Computed values

Within MACE-MPA-0 (machine-learned potential), FeIr3Ni3Ge (No. 99) (remark: not the ground state) is found to have a volume of 13 Å³ per atom.

Within SevenNet-l3i5 (machine-learned potential), PbAuOF (No. 129) is found to have a volume of 16 Å³ per atom.

WVSn2S8 (C2/m) (-0.75% uniaxial strain along [010]) was studied in PBEsol, where its volume equals 22 Å³ per atom.

yttrium orthotantalate (YTaO4) (No. 12) was studied in MACE-MPA-0 (machine-learned potential), where its volume equals 16 Å³ per atom. In experiments on YTaO4 (P2/c), the volume is 12.22 Å³/atom (diffraction).

Ti3Ta3C4Si2 (No. 156) (biaxially strained by +1.6% in the (0001) plane) was studied in r2SCAN, where its volume equals 13 Å³ per atom.

GaAl2Sb2As (No. 44) was studied in PET-OMat-S (machine-learned potential), where its volume equals 28 Å³ per atom.

Within rev-vdW-DF2, rock-salt PbSe (Fm-3m) (started as rocksalt) is found to have a volume of 29 Å³ per atom. Measurements on it find a volume of 28.67 Å³/atom (298 K, diffraction).

Hf2Nb3CN4 (Immm) was studied in PET-OMAD-S (machine-learned potential), where its volume equals 11 Å³ per atom.